First-principles data

tetragonal Zr2CS2 (I4/mmm) / GGA-PBE (remark: doubtful: it includes the strain energy of another functional's geometry) / formation energy -0.86 eV/atom
wurtzite gallium phosphide (P6_3mc) / DFT-LDA / formation energy -0.39 eV/atom [experimental value: GaP (sphalerite, F-43m): formation enthalpy -24.8 kcal/mol (298 K, from cell with red phosphorus, emf)]
YSc2N3 (P-3m1) / GGA-PBE / formation energy -1.82 eV/atom
monoclinic Ir2Pt2GeSi3 (Pm) / GGA-PBE / formation energy -0.66 eV/atom
brookite titanium dioxide / GGA-PBEsol (remark: doubtful: it includes the strain energy of another functional's geometry) / formation energy -3.14 eV/atom [experimental value: formation enthalpy -3.254 eV/atom (brookite, 298 K)]
hexagonal NbP (niobium phosphide) (P6_3/mmc), atoms initially in the NiAs-type arrangement / PET-OMAD-S (machine-learned potential) / formation energy -1.04 eV/atom
orthorhombic PbSn (F222) / GGA-PBEsol / formation energy 0.06 eV/atom
ScNbInC (P63mc) / GGA-PBE / formation energy -0.59 eV/atom
orthorhombic Ti3NbSi4 (Pmmm) / GGA-PBE / formation energy -0.47 eV/atom
rhombohedral KNbSe3 (R3m) / MACE-MPA-0 (machine-learned potential) / formation energy -0.80 eV/atom
tetragonal Rb2SnBr4Cl2 (I4/mmm) / GGA-PBEsol / formation energy -1.42 eV/atom
tetragonal Sr2TiZrSe6 (P4/mmm) / GGA-PBE (remark: doubtful: it includes the strain energy of another functional's geometry) / formation energy -1.32 eV/atom
orthorhombic Ge2BiSb3Se8 (C222) / GGA-PBE / formation energy -0.18 eV/atom
tetragonal Mn3Co (P4/mmm) / vdW-DF-C09 (remark: doubtful) / formation energy 0.09 eV/atom
orthorhombic ZrTaC2 (Pmmm) / GGA-PBE / formation energy 0.14 eV/atom
HFeO2 (P-1) / GGA-PBE / formation energy -1.11 eV/atom [experimental value: HFeO2 (Pnma): formation enthalpy -560.8 kJ/mol (powder, 298.15 K, acid-solution calorimetry)]
NiIn2 (P-3m1) / GGA-PBEsol / formation energy 0.06 eV/atom
tetragonal BaPbSn2Se6 (P4/mmm) / r2SCAN meta-GGA (remark: doubtful: it includes the strain energy of another functional's geometry) / formation energy -0.58 eV/atom
tetragonal HoNi4Ga8 (I4/mmm) / GGA-PBE / formation energy -0.42 eV/atom
rhombohedral Fe2Co3Pt3 (R-3m) / GGA-PBEsol / formation energy 0.00 eV/atom
hexagonal Mg3Ge (P6_3/m) / GGA-PBEsol / formation energy -0.09 eV/atom
trigonal VMo3Se5Te3 (P3m1) / rev-vdW-DF2 / formation energy -0.51 eV/atom
trigonal PbSiCSn (P3m1) / optB88-vdW (remark: doubtful: it includes the strain energy of another functional's geometry) / formation energy 0.46 eV/atom
Na2Mn3NbO8 (R-3m) / WC (remark: not the ground state; doubtful: it includes the strain energy of another functional's geometry) / formation energy -1.99 eV/atom
tetragonal ordered Ge0.5Sn0.5O (P4mm) / GGA-PBEsol (remark: doubtful: it includes the strain energy of another functional's geometry) / formation energy -1.23 eV/atom
rhombohedral LuInScAlO6 (R3) / DFT-LDA (remark: doubtful: it includes the strain energy of another functional's geometry) / formation energy -3.19 eV/atom
orthorhombic LaPdInGa (Cmmm) / MACE-MPA-0 (machine-learned potential) / formation energy -0.72 eV/atom
TaMoC2 (P4/mmm) / LAK (remark: doubtful: it includes the strain energy of another functional's geometry) / formation energy -0.24 eV/atom
triclinic WZrS4 (P1) / MS2 (remark: doubtful: it includes the strain energy of another functional's geometry) / formation energy -0.62 eV/atom
rhombohedral ordered Ga0.2Sc0.8N (R-3m) / GGA-PBE / formation energy -1.50 eV/atom
Li6NBr3 (Fm-3m) / GGA-PBE / formation energy -1.10 eV/atom
trigonal Ag2PdSn (P3m1) / DFT-LDA / formation energy -0.01 eV/atom